Si$_{2}$Cl (R$\bar{3}$m) was studied in TASK, where its calculated lowest direct bandgap equals 2.222 eV.
Cu4Zn2Sn2Se7S (P1) (at 3 GPa) was studied in r²SCAN (remark: doubtful: the gap is so narrow that the bands may be crossed or inverted), where its calculated lowest direct bandgap equals 0.128 eV.
Within r²SCANh, SnHgNa$_{2}$SSe$_{3}$ (Cm) is found to have a calculated lowest direct bandgap of 1.690 eV.
ZnAg$_{2}$I$_{4}$ (P$\bar{4}$2m) was studied in HSE, where its calculated lowest direct bandgap equals 3.074 eV.
Within GGA-PBEsol, TiHfWO$_{6}$ (P1) (remark: doubtful: the gap is so narrow that the bands may be crossed or inverted) is found to have a calculated lowest direct bandgap of 0.308 eV.
Ga$_{3}$CuP$_{2}$Se$_{2}$ (P$\bar{4}$m2) was studied in r²SCANh, where its calculated lowest direct bandgap equals 1.447 eV.
Within HSE, Ga$_{6}$InAs$_{7}$ (I$\bar{4}$m2) is found to have a calculated lowest direct bandgap of 1.146 eV.
Zn$_{2}$Cd$_{4}$Se$_{5}$Te (P3m1) was studied in HSE, where its calculated lowest direct bandgap equals 0.778 eV.
Within HSE, RbCl3 (R-3m) is found to have a calculated lowest direct bandgap of 4.413 eV.
Within HSE, HfSnO4 (C2/c) (+0.75% biaxial strain in the (100) plane) is found to have a calculated lowest direct bandgap of 4.926 eV.
Within r²SCAN+D4, CdBa$_{2}$F$_{6}$ (P$\bar{3}$m1) (cell parameters taken from Ba$_{2}$MgF$_{6}$) is found to have a calculated lowest direct bandgap of 6.387 eV.
Within HSE, K3NaMoWO8 (P3m1) (+1% uniaxial strain along [11-20]) (remark: doubtful: the cells may differ in a second way, such as a distortion that only some of them made, so their differences needn't come from the stated change) is found to have a calculated lowest direct bandgap of 6.364 eV, a strain energy E$_{s}$ of 0.006 meV per atom and a uniaxial stress (+ tensile, − compressive) of 0.149 GPa.
Hg3SSe2 (P3m1) (on the lattice of Cd3SSe2) was studied in revM11, where its calculated lowest direct bandgap equals 4.057 eV.
RhInLi$_{2}$O$_{4}$ (P2/m) was studied in N12, where its calculated lowest direct bandgap equals 1.291 eV.
Within TASK, In$_{8}$As$_{7}$Sb (P$\bar{4}$m2) is found to have a calculated lowest direct bandgap of 0.482 eV.
Within HSE, Ga$_{3}$InN$_{4}$ (R3m) is found to have a calculated lowest direct bandgap of 1.746 eV. Measurements on Ga3InN4 (alloy, P63mc) find a band gap of 2.55 eV (film, 105 nm, 295 K, optical transmission).